At the vdW-DF2 level, AsAl4B3N8 in P3m1 shows a calculated band-gap energy of 0.62 eV. At the HSE06+D3 level, C4H6N6O3 in C2/c (at 4 GPa) shows a calculated band-gap energy of 3.46 eV. At the HSE06+D3(BJ) level, AsSe (arsenic monoselenide) in #216 (external pressure of 4.5 GPa) (remark: doubtful: it includes the strain energy of another functional's geometry) shows an enthalpy with the Cmc21 phase taken as zero of 659.5 meV per atom. At the r2SCAN+SOC level, NbWMoSe₆ in #156 (lattice fixed to that of NbWMoS₆) shows a near-Fermi-level density of states (DOS, window half-width ≈ 0.2 eV) of 0.297 states/eV per atom. According to HISS, C₂₈H₂₀F₄N₆ in #11 (external pressure of 3 GPa) has a calculated band-gap energy of 0.25 eV. As measured, C28H20F4N6 (P21/m) at ambient pressure has an optical gap of 0.81 eV (optical charge-transfer band). At the r2SCAN meta-GGA level, NbV2Ge6 in C222 (-0.75% biaxial strain in the (010) plane) shows a near-Fermi-level density of states (DOS, window half-width ≈ 0.2 eV) of 0.509 states/eV per atom, an E(ε) − E(0) of 2.128 meV per atom and an average in-plane normal stress (+ tensile, − compressive) of -2.857 GPa. According to SevenNet-l3i5 (machine-learned potential), IrCo₆Pt₅ in #65 has a B0 of 212 GPa. At the PET-OMat-S (machine-learned potential) level, Cr₂Mn in #12 (+3% biaxial strain parallel to (010)) shows a cell volume per atom of 12.0 A^3/atom. According to rev-vdW-DF2, Zr₂VSSe₅ in #156 has a total magnetic moment per atom of 0.12 μB per atom. According to r2SCAN+D3(BJ), BaP2O4H4 in Ccce (-1% uniaxial strain along [001]) has an electron effective mass m* of 0.72 m0. According to SOGGA, YTaN₂O in #26 has a hole effective mass mh* harmonically averaged over directions of 0.881 m0. According to BEEF-vdW, CuSnS₃ in #148 (remark: doubtful: it includes the strain energy of another functional's geometry) has a ΔEf of -0.21 eV per atom.